r2SCAN meta-GGA run on monoclinic Sc₂C₃N₆ (C2/m, No. 12) finished: density = 2.34 g/cm³, energy above competing phases = 7 meV/atom, cohesive energy = 6.28 eV/atom
PBE against the same mixture run on NaCo(CO3)2 (R-3), compare: mixture finished: energy in PBE above the mixture of its competing phases = 16 meV per atom
r2SCAN+rVV10 run on rhombohedral HgBiAgBr₆ (R3, No. 146) finished: volume = 30.3 Å³/atom
r2SCAN meta-GGA run on langbeinite-type Be₃Mg₂K₂F₁₂ finished: calculated band gap = 8.08 eV
r2SCAN meta-GGA run on ScIrH3 (Cmcm) finished: phonon-limited resistivity at 300 K along the best direction in r2SCAN = 4.11 μΩ cm, ratio of the highest to the lowest resistivity by direction in r2SCAN = 49.14, phonon-limited resistivity at 77 K by Ziman's formula in r2SCAN = 1.50 μΩ cm, rise of the phonon-limited resistivity with temperature at 300 K in r2SCAN = 0.479 % per K, Drude lifetime of the electrons at 300 K in r2SCAN = 24.1 fs, plasma energy in r2SCAN = 4.16 eV
r2SCAN+rVV10 run on GeO2 (I4/mcm) finished: energy of formation = -1.52 eV/atom; vs experimental value: GeO2 (phase not stated): formation enthalpy -580 kJ/mol, or -2.004 eV/atom (298 K)
r2SCAN meta-GGA run on hexagonal Mg₃Ba₂GeSb₂ (P6₃/mmc, No. 194) finished: volume = 31.9 Å³/atom
r2SCAN meta-GGA run on tetragonal ZnNaP (P4/nmm, No. 129) finished: density = 3.56 g/cm³, energy above competing phases = 21 meV/atom, cohesive energy = 2.51 eV/atom
r2SCAN meta-GGA run on rhombohedral Ag₄NaSb₂ (R-3m, No. 166) finished: energy of formation = -0.12 eV/atom
r2SCAN, harmonic run on orthorhombic TcHfSb (Pnma, No. 62), element: Sb finished: root-mean-square displacement of Sb along one axis at 298 K by r2SCAN = 0.073 Å
DFT (PBEsol) run on cubic In₂IrCo (Fm-3m, No. 225) finished: net moment = 0.00 μB/atom
GW (G0W0@r2SCAN) run on rhombohedral HfPbBa₂O₆ (R-3, No. 148), start: r²SCAN finished: calculated band gap = 4.20 eV
perturbation theory (r2SCAN) run on AlPN2 (Cc), temperature: 300, bands: hse06, carriers: holes, doping: 19 finished: electronic permittivity, as AMSET was given it = 4.4
r2SCAN meta-GGA run on BaSr3Ti4O12 (Cm) finished: net moment = 0.00 μB/atom
GW (G0W0@r2SCAN) run on α-VNaO₃ (C2/c, No. 15) finished: calculated band gap = 5.83 eV; vs experimental value: band gap 3.1 eV (powder, 295 K, diffuse reflectance)
PBEsol, with HSE06's band energies run on HfSeS (P3m1), carriers: holes finished: hole mobility from full matrix elements, along the best axis = 130 cm²/(V s), hole mobility in the basal plane = 130 cm²/(V s), hole mobility along c, where the crystal is tetragonal, trigonal or hexagonal = 28 cm²/(V s), weighted hole mobility, the mobility times the density-of-states mass to the power 3/2 = 32 cm²/(V s), momentum relaxation time of holes = 18 fs, size of the Seebeck coefficient with 10¹⁸ holes per cm³, by that model = 370 μV/K
r2SCAN+rVV10 run on monoclinic IrBr₃ (C2/m, No. 12) finished: lowest optical vibration at Γ = 81 cm⁻¹, highest vibration at Γ, with the longitudinal shift = 230 cm⁻¹
r2SCAN meta-GGA run on tetragonal K₂TeCl₄ (P4/mmm, No. 123) finished: density = 2.56 g/cm³, energy above competing phases = 60 meV/atom, cohesive energy = 2.83 eV/atom
HSE06 hybrid DFT run on rhombohedral Mg₂AsI (R-3m, No. 166) finished: calculated band gap = 1.22 eV
r2SCAN+rVV10 run on orthorhombic CaNaF₃ (Cmcm, No. 63), non-spin-polarized finished: energy of formation = -3.66 eV/atom
HSE06 hybrid DFT run on orthorhombic GaZnLiO₃ (Cmc2₁, No. 36) finished: net moment = 0.00 μB/atom
r2SCAN meta-GGA run on tetragonal SnTaRh₂ (I4/mmm, No. 139) (remark: the magnetic order is undecided) finished: net moment = 0.12 μB/atom
vdW-DF3-opt2 run on tetragonal NbHfTe (P4/nmm, No. 129), non-spin-polarized finished: density = 9.71 g/cm³, states at Fermi level = 0.783 per eV per atom
r2SCAN meta-GGA run on monoclinic BiLiO₂ (P2/c, No. 13) finished: mean energy of the longitudinal polar phonons = 59 meV